crystal & symmetry & case & theory & calculated lowest direct band-gap energy E$_{dir}$ [eV] & experimental value \\
\hline
SnGe$_{2}$SiS$_{8}$ & P$\bar{4}$ & on the lattice of SnGe2SiSe8 & HSE & 3.435 & - \\
MgTa$_{2}$O$_{6}$ (magnesium tantalate) & C2/m & - & HISS+SOC & 7.049 & MgTa2O6 (P42/mnm): band gap 4.28 eV (absorption edge in optical transmission) \\
ordered GaP$_{0.6}$As$_{0.4}$ & I$\bar{4}$m2 & on the lattice of In5P3As2 & PBE0 & 0.486 & GaP0.6As0.4 (alloy, F-43m): smallest direct gap 2.16 eV (polycrystal, 1e+17 carriers per cm³, 300 K, electroreflectance) \\
ordered ZnSe$_{0.25}$Te$_{0.75}$ & Amm2 & - & HSE & 1.690 & - \\
Mg$_{4}$Na$_{2}$Cs$_{2}$SbAs$_{3}$ & I4mm & -2.4% biaxial strain in the (001) plane & HSE & 1.509 & - \\
2H-MoTe2 & P63/mmc & - & DD-r2SCANH & 1.368 & smallest direct gap 1.06 eV (spectroscopic ellipsometry) \\
SnCdAg$_{2}$STe$_{3}$ & Cm & - & r²SCAN & 0.208 & - \\
InKS & P2$_{1}$/m & +3% biaxial strain in the (001) plane & r²SCAN & 1.646 & - \\
CuNa$_{2}$RbO$_{2}$ & I4/mmm & on the lattice of CsNa2CuO2 & optB88-vdW & 2.050 & - \\
R-niobium pentoxide & - & +5.4% shear strain between [010] and [001] & TASK & 3.815 & unstrained Nb2O5 (orthorhombic, Pbam): band gap 3.5 eV \\
ZnSiSb$_{2}$ & Pna2$_{1}$ & - & r2SCAN+D3(BJ) & 0.692 & - \\
BiSrCsBr$_{6}$ & P312 & - & CAM-B3LYP & 7.157 & - \\
Li$_{2}$TiF$_{6}$ (lithium hexafluorotitanate) & P$\bar{3}$1m & on the lattice of Li2HfF6 & HSE & 6.860 & - \\
ordered Ga$_{0.5}$Al$_{0.5}$As & P2/m & on the lattice of GaAlP2 & HISS & 0.831 & - \\
MgBa$_{4}$Se$_{5}$ & R$\bar{3}$m & - & rVV10 & 1.957 & - \\
AlO (aluminum monoxide) & I4/mmm & - & PBEsol+D3 & 3.202 & - \\
ordered Cd$_{0.75}$Zn$_{0.25}$S & P$\bar{4}$3m & - & r²SCAN & 1.734 & - \\
MgCdSTe & R3m & - & HISS & 1.972 & - \\
MgZn5S2Se4 & Cm & -1.5% uniaxial strain along [001] & optB86b-vdW & 1.580 & - \\
Cd$_{2}$AgBO$_{4}$ & I$\bar{4}$2m & - & HSE & 2.127 & - \\
SnSiO4 & I-4 & -2.4% uniaxial strain along [100] & SCAN & 4.107 & - \\
LuKSe$_{2}$ & P$\bar{3}$m1 & +2% biaxial strain in the (10-10) plane, other dimensions held & r²SCAN & 2.833 & - \\
CuSr$_{2}$LiO$_{4}$ & P4/mmm & - & SG4 & 0.706 & - \\
Al$_{2}$InP$_{3}$ & Imm2 & at 4 GPa & HSE & 2.274 & - \\